orthorhombic RbNaLi$_2$O$_2$ in Pmn2$_1$, No. 31, (100) slab, 3.4 Å film | HSE06@PBE | theoretical band gap: 2.85 eV
SnSSe in Cm | PBE+D3(BJ) | theoretical band gap: 0.75 eV; vs observed: SnSSe (alloy, P-3m1): band gap = 1.59 eV (nanostructure, diffuse reflectance)
tetragonal ScInN$_2$ in P4/mmm, No. 123, (110) slab, 6.8 Å film | rev-vdW-DF2 | theoretical band gap: 0.00 eV
YLaGe2O7 in C2 | HSE06 hybrid DFT | theoretical band gap: 5.71 eV
monoclinic Ge$_2$SnSi$_3$N$_8$ in Cm, No. 8 | DFT (PBE) | theoretical band gap: 1.73 eV
orthorhombic TiRuO$_4$ in Cmmm, No. 65, (100) slab, 6.5 Å film | DFT (PBE) | theoretical band gap: 0.00 eV
trigonal Ga$_2$TeSe in P3m1, No. 156 | PBEsol+D3(BJ) | theoretical band gap: 0.17 eV; vs observed: GaTe0.5Se0.5 (alloy, monoclinic, C2/m): band gap = 1.8 eV (nanostructure, photoluminescence)
LiRh2As in Fm-3m, (110) surface, 4.1 Å film | DFT (PBEsol) | theoretical band gap: 0.00 eV
orthorhombic CdZn$_3$Se$_2$Te$_2$ in Cmm2, No. 35 | r2SCAN meta-GGA | theoretical band gap: 1.14 eV
Al3P2As in Imm2 | PBE0@PBE | theoretical band gap: 2.77 eV
orthorhombic HgSO$_4$ in Pmn2$_1$, No. 31, (100) slab, 9.8 Å film | DFT-LDA | theoretical band gap: 1.32 eV; vs observed: bulk HgSO4 (Pmn21): band gap = 4.13 eV (298 K, UV-Vis-NIR transmittance)
hexagonal InTe in P$\bar{6}$m2, No. 187, nanosheet, 1 layer | HSE06@PBE | theoretical band gap: 2.18 eV; vs observed: InTe (P63/mmc): band gap = 2.1 eV (film, 1 layer, scanning tunnelling spectroscopy)
trigonal ZnHgSSe in P3m1, No. 156 | r2SCAN meta-GGA | theoretical band gap: 0.55 eV
tetragonal Ca$_3$BN$_3$ in P4/mmm, No. 123, (110) slab, 12.6 Å film | HSE06@PBE | theoretical band gap: 1.73 eV
monoclinic NbWSi$_4$ in P2$_1$/m, No. 11 | DFT (PBE) | theoretical band gap: 0.00 eV
Cd2SeTe in P3m1, (11-20) surface, 8.9 Å film | HSE06@PBE | theoretical band gap: 2.17 eV
orthorhombic Ta$_2$O$_5$ in Cmmm, No. 65, (010) slab, 6.6 Å film | HSE06@PBE | theoretical band gap: 3.74 eV; vs observed: bulk Ta2O5 (Amm2): band gap = 4.0 eV (powder, diffuse reflectance)
tetragonal ThSiO$_4$ in I4$_1$/amd, No. 141, (100) slab, 10.7 Å film | DFT-LDA | theoretical band gap: 4.27 eV
alpha-cristobalite SiO$_2$ | HSE06 hybrid DFT | theoretical band gap: 7.31 eV; vs observed: SiO2 (phase not stated): band gap = 9.0 eV (indirect)
O3-NaCoO$_2$, (11$\bar{2}$0) slab, 10.1 Å film | HSE06 hybrid DFT | theoretical band gap: 2.53 eV
monoclinic GaAl$_3$N$_4$ in Cm, No. 8, (010) slab, 4.7 Å film | HSE06@PBE | theoretical band gap: 3.05 eV; vs observed: GaAl3N4 (alloy, P63mc): band gap = 5.2 eV (film, doped, 295 K, photoluminescence)
monoclinic H$_4$MgCdO$_4$ in C2/m, No. 12 | r²SCAN+rVV10 | theoretical band gap: 3.07 eV
KMo3S3 in P63/m | DFT-LDA | theoretical band gap: 0.00 eV
cubic AlP, (110) slab, 3.9 Å film | HSE06@PBE | theoretical band gap: 3.11 eV; vs observed: bulk AlP (F-43m): band gap = 2.45 eV (300 K, indirect absorption edge)
monoclinic CrF$_2$ in P2$_1$/c, No. 14, (010) slab, 9.3 Å film | PBE+U | theoretical band gap: 1.35 eV
GeP, nanosheet | HSE06 hybrid DFT | theoretical band gap: 2.33 eV
trigonal HfSeTe in P3m1, No. 156 | LDA+SOC | theoretical band gap: 0.00 eV
monoclinic W$_2$S$_3$Se in Cm, No. 8, nanosheet, 2 layers | HSE06@PBE | theoretical band gap: 1.87 eV
orthorhombic InGaAlSb$_3$ in Imm2, No. 44, (100) slab, 11.1 Å film | HSE06@PBE | theoretical band gap: 1.02 eV
trigonal Ba$_2$SrSi$_6$ in P$\bar{3}$m1, No. 164 | DFT-LDA | theoretical band gap: 0.00 eV
tetragonal LaTeF in P4/nmm, No. 129, (100) slab, 8.5 Å film | DFT (PBEsol) | theoretical band gap: 1.43 eV
monoclinic Nb$_2$W$_3$Mo$_2$ in C2/m, No. 12 | DFT (PBE) | theoretical band gap: 0.00 eV